Formula, Space group, Case, Functional, Result, experimental value
GeHfSiTi, Pmm2, -, PW91, density of states within about 0.2 eV of the Fermi energy 0.510 states/eV per atom, -
C3GeSi3Sn, Cm, ε_biax = +1% in the (100) plane, PBE, density of states within about 0.2 eV of the Fermi energy 0.129 states/eV per atom; strain energy Es 2.708 meV atom⁻¹; mean in-plane normal stress in the tension-positive convention 3.163 GPa, -
Al2NP, P3m1, -, PBE+SOC, mean atomic volume 15.4 Å3/atom, -
tetragonal PbTiO3, P4mm, -1.5% uniaxial strain along [001], PBEsol, mean atomic volume 12.6 Å3/atom, "unstrained PbTiO3 (P4mm): volume = 12.62 Å³/atom (298 K, diffraction)"
AgIO4, I-42m, -, revPBE+D3(BJ), mean atomic volume 16.6 Å3/atom, AgIO4 (I41/a): volume = 14.51 Å³/atom (diffraction)
HfZrMn2Si2, P-62m, -, SevenNet-l3i5 (machine-learned potential), mean atomic volume 15.3 Å3/atom, -
SnGeTe2, R-3m, -, PET-MAD-S 1.6 (machine-learned potential), formation energy per atom -0.14 eV per atom, -
Al2Ba2HgO6, R-3m, -, PBE+D3, formation energy per atom -2.19 eV per atom, -
W2Ta2GeSi7, Pm, -, LDA, density of states within about 0.4 eV of the Fermi energy 0.248 states/eV per atom, -
Cr4GaS8, F-43m, fixed V4GaS8 cell, PBE, largest atomic spin magnetic moment 2.690 μ_B, -
AsClTa, -, "2D sheet, uniaxial Δa/a0 = +3.2% at fixed transverse dimensions, with a the shortest lattice vector", AM05, theoretical VBM–CBM gap 0.00 eV, -
CaCdO3Zn, P3m1, -, HSE06@PBE, theoretical minimum vertical band gap 1.945 eV, -
NaCl-type OSr, -, at 6 GPa, r²SCAN, mean atomic volume 16.3 Å3/atom, OSr (Fm-3m) at ambient pressure: volume = 17.01 Å³/atom (diffraction)
ordered GaP0.5As0.5, Cm, -, r²SCAN, harmonic mean of the directional hole effective masses 0.205 m₀, -
InNaO, P4/mmm, -, WC, density of states within about 0.4 eV of the Fermi energy 0.226 states/eV per atom, -
In2AlN2As, P3m1, -, r²SCAN, density of states within about 0.2 eV of the Fermi energy 0.204 states/eV per atom, -